First-principles data

Mg6ZnS7 (R-3m, no. 166) / MACE-MPA-0 (machine-learned potential) / shear modulus (Hill average) 43.51 GPa / Young's modulus (Hill average) 108.6 GPa / elastic constant C11 133.8 GPa / elastic constant C12 44.93 GPa / elastic constant C13 37.11 GPa / elastic constant C33 140.7 GPa
LuAlP2 (P3m1, no. 156) / PET-OMAD-S (machine-learned potential) / shear modulus (Hill average) 15.53 GPa / Young's modulus (Hill average) 43.25 GPa / elastic constant C11 93.36 GPa / elastic constant C12 49.37 GPa / elastic constant C13 52.03 GPa / elastic constant C33 115.5 GPa
zinc-blende gallium bismuthide / SevenNet-0 (machine-learned potential) / shear modulus (Hill average) 8.26 GPa / Young's modulus (Hill average) 22.66 GPa / elastic constant C11 38.64 GPa / elastic constant C12 24.63 GPa / elastic constant C44 9.23 GPa / Poisson's ratio (Hill average) 0.371
Mg5S4Se (R3m, no. 160) / MACE-MPA-0 (machine-learned potential) / shear modulus (Hill average) 18.01 GPa / Young's modulus (Hill average) 48.56 GPa / elastic constant C11 79.54 GPa / elastic constant C12 44.89 GPa / elastic constant C13 36.72 GPa / elastic constant C33 83.56 GPa
Sn2GeSi5 (Cmm2) / PET-OMat-S (machine-learned potential) / shear modulus (Hill average) 40.99 GPa / Young's modulus (Hill average) 101.8 GPa
gallium nitride / DFT-LDA / shear modulus (Hill average) 106.0 GPa / Young's modulus (Hill average) 273.0 GPa / elastic constant C11 370.1 GPa / elastic constant C12 156.5 GPa / elastic constant C13 120.1 GPa; vs expt.: shear modulus 120 GPa (isotropic average), Young's modulus 308 GPa (single crystal), C11 373 GPa (wurtzite, single crystal, GaN substrate), C12 145 GPa (298 K), C13 92 GPa (wurtzite, single crystal, 303 K, resonant ultrasound spectroscopy with laser-Doppler interferometry)
CdO (Fm-3m) / PW91 / shear modulus (Hill average) 52.90 GPa / Young's modulus (Hill average) 140.1 GPa / elastic constant C11 205.8 GPa / elastic constant C12 96.82 GPa / elastic constant C44 51.86 GPa / Poisson's ratio (Hill average) 0.325
Sn3Si5 (C2/c, no. 15) / GFN1-xTB (tight binding) / shear modulus (Hill average) 30.26 GPa / Young's modulus (Hill average) 80.20 GPa / Poisson's ratio (Hill average) 0.325 / Vickers hardness (empirical estimate) 4.570 GPa / longitudinal speed of sound in a polycrystal 5.377 km/s / transverse speed of sound in a polycrystal 2.738 km/s
face-centered cubic cobalt / PET-OMat-S (machine-learned potential) / shear modulus (Hill average) 97.31 GPa / Young's modulus (Hill average) 244.9 GPa / elastic constant C11 240.8 GPa / elastic constant C12 132.8 GPa / elastic constant C44 144.3 GPa; vs expt.: Young's modulus 199.7 GPa (β (fcc), 298 K), C11 225 GPa (298 K), C12 160 GPa (298 K), C44 92 GPa (298 K); Co (P63/mmc): shear modulus 80 GPa (298 K)
Ba2AlSbO6 (P4/mmm) / SevenNet-l3i5 (machine-learned potential) / shear modulus (Hill average) 98.83 GPa / Young's modulus (Hill average) 239.1 GPa / elastic constant C11 260.4 GPa / elastic constant C12 84.65 GPa / elastic constant C13 87.42 GPa / elastic constant C33 203.6 GPa
CdZn3Te4 (P-43m, no. 215) / MACE-MPA-0+D3(BJ) (machine-learned potential) / shear modulus (Hill average) 17.00 GPa / Young's modulus (Hill average) 45.76 GPa / elastic constant C11 61.69 GPa / elastic constant C12 43.23 GPa / elastic constant C44 25.58 GPa
CdHgSSe (P3m1, no. 156) / Stillinger-Weber (force field) / shear modulus (Hill average) 27.85 GPa / Young's modulus (Hill average) 72.24 GPa / elastic constant C11 99.74 GPa / elastic constant C12 42.65 GPa / elastic constant C13 36.97 GPa / elastic constant C33 101.1 GPa
Zn2PBr (R3m, no. 160) / PET-MAD-S 1.6+D3(BJ) (machine-learned potential) / shear modulus (Hill average) 20.97 GPa / Young's modulus (Hill average) 53.66 GPa / elastic constant C11 106.4 GPa / elastic constant C12 40.98 GPa / elastic constant C13 11.44 GPa / elastic constant C33 54.99 GPa
Pd2Ag3Cu2Ga (Pmmm, no. 47) / PET-OMat-S (machine-learned potential) / shear modulus (Hill average) 35.47 GPa / Young's modulus (Hill average) 96.78 GPa
IrAl2 (P4/mmm, no. 123) / MACE-MPA-0 (machine-learned potential) / shear modulus (Hill average) 75.35 GPa / Young's modulus (Hill average) 195.7 GPa / elastic constant C11 308.2 GPa / elastic constant C12 71.91 GPa / elastic constant C13 79.69 GPa / elastic constant C33 389.0 GPa
tungsten phosphide (I41md, no. 109), on the lattice of TaP / PET-MAD-S 1.6 (machine-learned potential) / shear modulus (Hill average) 84.72 GPa / Young's modulus (Hill average) 217.1 GPa / elastic constant C11 296.1 GPa / elastic constant C12 117.7 GPa / elastic constant C13 103.6 GPa / elastic constant C33 252.8 GPa
MgGePb2N4 (Ama2, no. 40) / PET-OMat-S (machine-learned potential) / shear modulus (Hill average) 28.90 GPa / Young's modulus (Hill average) 78.83 GPa / highest zone-centre vibration of the computed cell 615.4 cm⁻¹ / energy relative to the I-4 order 21.81 meV/atom / Poisson's ratio (Hill average) 0.364 / longitudinal speed of sound in a polycrystal 4.264 km/s
scheelite-type PbWO4 (I41/a) / PET-OMAD-S (machine-learned potential) / shear modulus (Hill average) 22.92 GPa / Young's modulus (Hill average) 61.98 GPa / elastic constant C11 106.5 GPa / elastic constant C12 68.52 GPa / elastic constant C13 49.87 GPa / elastic constant C33 88.78 GPa
GaAlSb2 (P3m1, no. 156) / DFT (PBEsol) / shear modulus (Hill average) 29.06 GPa / Young's modulus (Hill average) 73.66 GPa / elastic constant C11 96.07 GPa / elastic constant C12 35.12 GPa / elastic constant C13 25.14 GPa
Zn2TiSiO6 (R3, no. 146) / MACE-MPA-0 (machine-learned potential) / shear modulus (Hill average) 104.5 GPa / Young's modulus (Hill average) 267.9 GPa / elastic constant C11 393.0 GPa / elastic constant C12 165.4 GPa / elastic constant C13 113.7 GPa / elastic constant C33 301.2 GPa
Cd6Se5Te (R3, no. 146) / bond-order (force field) / shear modulus (Hill average) 14.28 GPa / Young's modulus (Hill average) 38.41 GPa / elastic constant C11 61.05 GPa / elastic constant C12 32.22 GPa / elastic constant C13 28.23 GPa / elastic constant C33 72.85 GPa
B2 YZn (Pm-3m, no. 221) / CHGNet 0.3.0 (machine-learned potential) / shear modulus (Hill average) 10.21 GPa / Young's modulus (Hill average) 28.81 GPa / elastic constant C11 65.29 GPa / elastic constant C12 48.48 GPa / elastic constant C44 11.63 GPa / Poisson's ratio (Hill average) 0.411; vs expt.: C11 99.7 GPa (single crystal, single-crystal measurement), C12 46.5 GPa (single crystal, single-crystal measurement), C44 47.3 GPa (single crystal, single-crystal measurement)
Fe2PtNi (P4mm, no. 99) / MACE-MPA-0 (machine-learned potential) / shear modulus (Hill average) 89.89 GPa / Young's modulus (Hill average) 234.9 GPa / elastic constant C11 333.2 GPa / elastic constant C12 83.69 GPa / elastic constant C13 169.1 GPa / elastic constant C33 323.5 GPa
CoCu (R-3m, no. 166) / MEAM (force field) / shear modulus (Hill average) 67.06 GPa / Young's modulus (Hill average) 180.7 GPa / energy relative to the Cm structure -8.10 meV/atom / Poisson's ratio (Hill average) 0.347 / longitudinal speed of sound in a polycrystal 5.720 km/s / transverse speed of sound in a polycrystal 2.767 km/s
Ge2Zn2SeTe3 (P4/mmm, no. 123) / PET-OMat-S (machine-learned potential) / shear modulus (Hill average) 27.59 GPa / Young's modulus (Hill average) 68.88 GPa / elastic constant C11 75.59 GPa / elastic constant C12 37.51 GPa / elastic constant C13 20.29 GPa / elastic constant C33 103.5 GPa
Sr2HfTiO6 (Amm2) / MACE-MPA-0 (machine-learned potential) / shear modulus (Hill average) 78.67 GPa / Young's modulus (Hill average) 197.4 GPa / Poisson's ratio (Hill average) 0.255 / longitudinal speed of sound in a polycrystal 6.236 km/s / transverse speed of sound in a polycrystal 3.577 km/s / elastic Debye temperature 497.6 K
La2YAl3O9 (P4/mmm, no. 123) / MACE-MPA-0 (machine-learned potential) / shear modulus (Hill average) 123.6 GPa / Young's modulus (Hill average) 306.4 GPa / elastic constant C11 333.4 GPa / elastic constant C12 129.5 GPa / elastic constant C13 126.0 GPa / elastic constant C33 336.7 GPa
WS3 (Pm-3m) / PET-OMAD-S (machine-learned potential) / shear modulus (Hill average) 39.10 GPa / Young's modulus (Hill average) 103.9 GPa / elastic constant C11 229.9 GPa / elastic constant C12 36.96 GPa / elastic constant C44 19.12 GPa
Pb2TiReO6 (Fm-3m, no. 225) / MACE-MPA-0 (machine-learned potential) / shear modulus (Hill average) 52.70 GPa / Young's modulus (Hill average) 143.1 GPa / elastic constant C11 258.1 GPa / elastic constant C12 122.0 GPa / elastic constant C44 44.38 GPa / Poisson's ratio (Hill average) 0.357
titanium dioxide (P42/mnm, no. 136), on the lattice of SnO2 / DFT (PBEsol) / shear modulus (Hill average) 74.23 GPa / Young's modulus (Hill average) 173.9 GPa / elastic constant C11 135.1 GPa / elastic constant C12 23.05 GPa / elastic constant C13 80.81 GPa; vs expt.: unstrained TiO2 (P42/mnm): shear modulus 111.5 GPa (polycrystal, 298 K, density 4250 kg/m3, read from graph); unstrained TiO2 (rutile, P42/mnm): Young's modulus 284.2 GPa (polycrystal, 298 K), C11 270 GPa (single crystal), C12 173.3 GPa (single crystal), C13 149 GPa (single crystal, 293 K)
Na7AgB4O10 (P1) / MACE-MPA-0 (machine-learned potential) / shear modulus (Hill average) 21.14 GPa / Young's modulus (Hill average) 55.60 GPa / Poisson's ratio (Hill average) 0.315 / longitudinal speed of sound in a polycrystal 5.164 km/s / transverse speed of sound in a polycrystal 2.684 km/s / elastic Debye temperature 389.1 K
Ca3NbO4 (Pm-3m, no. 221) / PET-OMat-S (machine-learned potential) / shear modulus (Hill average) 76.88 GPa / Young's modulus (Hill average) 185.0 GPa / elastic constant C11 231.9 GPa / elastic constant C12 40.08 GPa / elastic constant C44 66.29 GPa / highest zone-centre vibration of the computed cell 427.7 cm⁻¹